Calculated properties

orthorhombic Sn5GePb4 [Imm2] by PET-MAD-S 1.6 (machine-learned potential) => volume 37 Å³/atom
monoclinic HgZn3S2Se2 [Cm], +0.75% uniaxial strain along [100] by Stillinger-Weber (force field) => volume 23 Å³/atom
monoclinic LaScTa2O8 [P2] by PBE => volume 13 Å³/atom
Pd2GeSi [P21/m] by PBE => volume 16 Å³/atom
InGaSe2 [P63mc] by PBE+D3(BJ) => volume 27 Å³/atom
rhombohedral GaInN2 [R-3m] by PBEsol => volume 11 Å³/atom
rhombohedral NbCu [R-3m] by SevenNet-l3i5 (machine-learned potential) => volume 16 Å³/atom
BiRuLa2O6 [R3], at 2.5 GPa by PBE => volume 15 Å³/atom
hexagonal carbon dioxide [P6222] by PBE => volume 8 Å³/atom; vs lab value: CO2 (Pa-3): volume 14.82 Å³/atom (150 K, diffraction)
cubic Lu6AuIn [Pm-3] by PBE => volume 26 Å³/atom
orthorhombic Pt3Fe [Cmmm], +3% biaxial strain in the (001) plane by PBEsol => volume 15 Å³/atom; vs lab value: unstrained Pt3Fe (Pm-3m): volume 14.42 Å³/atom (diffraction)
L21 Ru2FeSn by r2SCAN => volume 15 Å³/atom; vs lab value: volume 14.91 Å³/atom (diffraction)
orthorhombic BiP3Se2Te4 [Imm2], at 4 GPa by r2SCAN => volume 24 Å³/atom
Ni4SiGe3 [Pm] by PBE => volume 14 Å³/atom
cubic MgZnAl4O8 [F-43m], -2% uniaxial strain along [001] by rigid-ion Morse (force field) => volume 9 Å³/atom
tetragonal HfZrS4 [I-4m2], at 5 GPa by SevenNet-0 (machine-learned potential) => volume 21 Å³/atom
tetragonal LaRhGe3 [I4mm] by optB88-vdW => volume 21 Å³/atom
monoclinic MoTiAgAl6 [P2], at 7.5 GPa by LDA => volume 15 Å³/atom
trigonal PbSi5C3Ge3 [P3m1] by PET-OMat-S (machine-learned potential) => volume 17 Å³/atom
hexagonal MoFeCo2P2 [P-62m], +1% uniaxial strain along [0001] by SevenNet-0 (machine-learned potential) => volume 12 Å³/atom
rhombohedral RuCo3GeSi3 [R3] by PBEsol => volume 12 Å³/atom
orthorhombic Ba4AlFeNb2O12 [Amm2], +1.5% uniaxial strain along [010] by CHGNet 0.3.0 (machine-learned potential) => volume 14 Å³/atom
tetragonal TaRuCo2 [P4/mmm] by SevenNet-0 (machine-learned potential) => volume 13 Å³/atom
hexagonal diamond Sn [P63/mmc] by GFN1-xTB (tight binding) => volume 35 Å³/atom; vs lab value: Sn (I41/amd): volume 27.05 Å³/atom (diffraction)
trigonal MoTaS3Se [P3m1] by PBE+D3(BJ) => volume 19 Å³/atom
tetragonal La2ZnNbO6 [P4/mmm] by PBEsol => volume 13 Å³/atom
cubic Ba2ZrTiO6 [Fm-3m], +1% uniaxial strain along [001] by PBEsol => volume 14 Å³/atom
monoclinic SiGe [P21/m], -1% biaxial strain in the (001) plane by PBEsol => volume 21 Å³/atom
Co3NiSi4 [R3], at 4 GPa by PET-MAD-S 1.6 (machine-learned potential) => volume 10 Å³/atom
Sc5InN6 [P2/m], +0.8% biaxial strain in the (001) plane by PBEsol => volume 12 Å³/atom
tetragonal Cs2Pb2Cl3Br3 [P-4m2] by PBE => volume 41 Å³/atom
tetragonal Ba2ZrPbO6 [I4/m] by MACE-MPA-0 (machine-learned potential) => volume 16 Å³/atom